First-principles data

SnGeGaSb3S8 (space group Pm) by r2SCAN meta-GGA → mean density of states in a window of roughly ±0.4 eV centred on EF 0.177 states/eV per atom
MoOs2Al (space group Fm-3m) by GGA-PBEsol → formation energy -0.10 eV per atom
lanthanum silver oxysulfide (LaAgOS) (space group P3m1), +1.2% uniaxial strain parallel to [1-100] by GGA-PBE → strain-induced change in total energy 0.329 meV atom⁻¹, axial stress under uniaxial loading (tensile positive) 0.423 GPa
B2 AlCo (space group Pm-3m) by GGA-PBE → bulk modulus K 180 GPa; vs observed: bulk modulus = 162 GPa (CsCl type)
Ni2CoSn (space group F-43m) by WC (remark: not the ground state; without LO-TO splitting) → highest optical phonon frequency at Γ 257 cm⁻¹
Sc3TaO7 (space group C2221), +1.6% biaxial strain in the (010) plane, other dimensions held by GGA-PBE → conduction-band effective mass 1.45 m_0
Ge2HfTiO6 (space group Amm2) by PW91 → direction-averaged hole mass mh (harmonic mean) 0.821 m_0
Os4AlGaO8 (space group F-43m) by GGA-PBEsol (remark: doubtful) → mean density of states in a window of roughly ±0.4 eV centred on EF 0.626 states/eV per atom, spin polarization near the Fermi level -18.34 %
Mn3NiCu2Al6 (space group P2/m), at 6 GPa by GGA-PBE → V/N 12.4 Å³ per atom
Sn2CO6 (space group C222) by PBE0@PBE → calculated lowest direct bandgap 4.323 eV
Hf4Zr4C3N5 (space group Cm) by revPBE → mean density of states in a window of roughly ±0.4 eV centred on EF 0.260 states/eV per atom
HfNbCN (space group P3m1) by GGA-PBEsol → V/N 11.5 Å³ per atom
NaI (space group Fm-3m), +2.4% biaxial strain in the (110) plane by PW91 → V/N 35.8 Å³ per atom; vs observed: unstrained NaI (Fm-3m): volume = 33.90 Å³/atom (diffraction)
NbZrN2 (space group P-6m2) by r2SCAN+SOC → mean density of states in a window of roughly ±0.2 eV centred on EF 0.374 states/eV per atom
B1 sodium chloride by GGA-PBEsol (remark: without LO-TO splitting) → highest optical phonon frequency at Γ 167 cm⁻¹; vs observed: NaCl (Fm-3m): highest zone-centre phonon = 164 cm⁻¹ (film, far-infrared transmission)
RuIrO4 (space group Cmmm) by DFT-LDA → mean density of states in a window of roughly ±0.2 eV centred on EF 0.472 states/eV per atom, GH 105.1 GPa, Young's modulus (Voigt–Reuss–Hill average) 284.4 GPa, Voigt-Reuss-Hill Poisson ratio ν_VRH 0.354, longitudinal wave velocity of the polycrystalline aggregate 6.911 km s⁻¹, transverse sound velocity vt of the polycrystalline aggregate 3.289 km s⁻¹